We ran PET-OMat-S (machine-learned potential) on HgPbSeTe (space group P2/m) and found that its V/N is 30.0 Å³ per atom. When Ni2TiSc (space group P4/mmm) is calculated with GGA-PBEsol, the V/N is 14.3 Å³ per atom. We ran r²SCAN on In4Al2Ba3 (space group C2/m) (at 3 GPa) and found that its V/N is 30.2 Å³ per atom. We ran rev-vdW-DF2 on CdGeI4 (space group C2/m) and found that its V/N is 36.1 Å³ per atom. When distrontium stannate (space group P4_2/ncm) (-1% uniaxial strain along [001]) is calculated with r²SCAN, the V/N is 14.9 Å³ per atom. When C12H12Br4CuN2 (space group P-1) is calculated with HSE06+D3(BJ), the V/N is 12.0 Å³ per atom. Experiment gives it a volume of 12.62 Å³/atom (120 K, diffraction). We ran GGA-PBEsol on Ba3Ag2Bi4 (space group C2/m) and found that its V/N is 34.1 Å³ per atom. We ran r²SCAN on SnPb4Se5 (space group R-3m) (at 3 GPa) and found that its V/N is 27.6 Å³ per atom. We ran PET-OMat-S (machine-learned potential) on Cu3PS4 (space group I-42m) and found that its V/N is 17.5 Å³ per atom. Experiment gives Cu3PS4 (Pmn21) a volume of 17.52 Å³/atom (diffraction). When C8H7Cl4N2O2 (space group P2_1/m) (at 1.5 GPa) is calculated with r2SCAN+D3(BJ), the V/N is 10.8 Å³ per atom. As measured, C8H7Cl4N2O2 (P21/m) at ambient pressure has a volume of 11.99 Å³/atom (100 K, diffraction). We ran PET-MAD-S 1.6 (machine-learned potential) on IrY3 (space group Cmcm) (at 6 GPa) and found that its V/N is 24.7 Å³ per atom. When In3MnSr (space group Pm-3m) (-1% uniaxial strain along [001]) is calculated with DFT-LDA, the V/N is 24.3 Å³ per atom.